Within DFT-r2SCAN, hexagonal BaMg₃Ag₂ in P6/mmm, No. 191 is found to have an interband ε2 at 0.5 eV of 108, an interband ε2 at 0.75 eV of 57, an interband ε2 at 1 eV of 33, an interband ε2 at 1.25 eV of 24, an interband ε2 at 1.5 eV of 22 and an interband ε2 at 2 eV of 11.

trigonal Gd₃N₂S in P-3m1, No. 164 was studied in DFT-r2SCAN, where its colour parameter L* equals 44, its redness (a*) equals 2, its colour coordinate b* equals -16 and its CIELAB chroma equals 16.

Within r2SCAN + spin-orbit coupling, Tl3Al7S12 in P21 is found to have a r²SCAN bandgap including SOC of 2.86 eV.

monoclinic Na₂MnCr₂O₆ in C2/m, No. 12 was studied in r2SCAN+U, where its hole effective mass along b equals 4.1 mₑ, its effective hole mass parallel to a equals 4.3 mₑ and its effective mass of holes along c* equals 17 mₑ.

tetragonal BaAuF₄ in I4/mcm, No. 140 was studied in DFT-r2SCAN, where its hole effective mass in the ab plane equals 16 mₑ.

Within DFT-r2SCAN, hexagonal Ba₂Ag₁₂In₇ in P-6, No. 174 is found to have a number of electrons in occupied 5p states per Ba atom of 6.0, a barium 5p band centre (filled states only, Fermi level at zero) of -13.99 eV, a number of electrons in occupied 4d states per Ag atom of 9.8, a silver 4d band centre (filled states only, Fermi level at zero) of -5.08 eV, a number of electrons in occupied 5s states per In atom of 1.4 and an indium 5s band centre (filled states only, Fermi level at zero) of -5.60 eV.

Within DFT-r2SCAN, Ir2Cu2Zn5 in P-1 is found to have an unscreened Drude ħω_p of 4.90 eV, a smallest principal value of unscreened ħω_p of 3.60 eV, a lowest-energy plasmon of 16.11 eV, a plasmonic quality factor −ε1/ε2 at 633 nm of 0.03, a fraction of incident sunlight absorbed by an opaque specimen of 40 % and a fraction of daylight transmitted by a 10-nm-thick film of 21 %.

Within DFT-r2SCAN, tetragonal CaCu₉Sn₄ in I4/mcm, No. 140 is found to have a shear modulus of elasticity of 48.8 GPa, a Young's modulus E of 127 GPa, a Poisson's ratio of 0.30, a ρ of 7.95 g/cm³, a bulk modulus −V(∂P/∂V) of 105 GPa and a universal anisotropy factor AU of 0.42.

Nb8Ir in I4/mmm was studied in DFT-r2SCAN, where its DOS at EF equals 0.78 per eV per atom.

Within DFT-r2SCAN, Y4Sn2Sb in I-42d is found to have a shortest Y–Sn distance of 3.08 Å and a shortest Y–Sb distance of 3.09 Å.

Within DFT-r2SCAN, tetragonal TiFeRuGa in I-4m2, No. 119 is found to have a shear modulus of elasticity of 93.7 GPa, a Young's modulus E of 239 GPa, a Poisson's ratio of 0.28, a ρ of 8.51 g/cm³, a bulk modulus −V(∂P/∂V) of 177 GPa and a universal anisotropy factor AU of 0.20.

Within DFT-r2SCAN, rhombohedral Rh₃In₃Ga in R-3m, No. 166 is found to have an optical absorption per unit volume of a small spherical particle in water between 400 and 700 nm of 26 μm²/μm³ and an optical absorption per unit volume of a small spherical particle in water between 700 and 1350 nm of 6.3 μm²/μm³.

In the lab, Gd2O3 (Ia-3) shows a refractive index of 1.96 (single crystal, median index) and an electronic permittivity of 4.41 (square of refractive index). Gd2O3 in Ia-3 was studied in r2SCAN shifted to the HSE06 gap, where its long-wavelength refractive index equals 1.95, its high-frequency dielectric constant equals 3.82, its RI at 589 nm equals 1.99, its Abbe value equals 41, its direct absorption onset at α = 1 μm⁻¹ equals 5.36 eV and its computed E_onset − Eg equals 0.21 eV.

Experimentally, Re2N (P63/mmc) has a bulk modulus of 401 GPa (powder, experimental bulk modulus from cited work). Within DFT-r2SCAN, hexagonal Re₂N in P6₃/mmc, No. 194 is found to have a bulk modulus of 420 GPa.

cubic La₃Mg in Pm-3m, No. 221 was studied in DFT-r2SCAN, where its interband ε2 at 3 eV equals 7.4 and its interband ε2 at 5 eV equals 4.7.

Within DFT-r2SCAN, KAmO3 in Pm-3m is found to have a shortest Am–O distance of 2.12 Å and a shortest K–O distance of 2.99 Å.

Within r2SCAN+rVV10, monoclinic K₂ReBr₄F₂ in C2/m, No. 12 is found to have a volume per atom of 26.0 Å^3/atom.

Sc6In2CO in Fm-3m was studied in DFT-r2SCAN, where its formation enthalpy equals -1.25 eV/atom.

Within DFT-r2SCAN, monoclinic Ag₇Ga₃ in C2/m, No. 12 is found to have an interband ε2 at 3 eV of 5.6 and an interband ε2 at 5 eV of 3.9.

Within DFT-r2SCAN, Ba10CuZn4W5O30 in C2/m is found to have a volume per atom of 13.4 Å^3/atom.

Within r2SCAN+rVV10, tetragonal NaReO₂F₄ in P-42₁m, No. 113 is found to have a me* of 19.00 mₑ.

Within DFT-r2SCAN, Sc4C2SeS in P-6m2 is found to have an elastic stiffness C11 of 251 GPa, an elastic stiffness C12 of 70.2 GPa, an elastic stiffness C13 of 60.9 GPa, an elastic stiffness C33 of 270 GPa and an elastic stiffness C44 of 91.5 GPa.

Within DFT-r2SCAN, tetragonal Sr₂Zn₄AlSn₃ in P-4m2, No. 115 is found to have a ρ of 5.87 g/cm³.

tetragonal Sr₂Ag₄Zn₃Al in P-4m2, No. 115 was studied in DFT-r2SCAN, where its colour parameter L* equals 91, its redness (a*) equals 0.00, its colour coordinate b* equals 4 and its CIELAB chroma equals 4.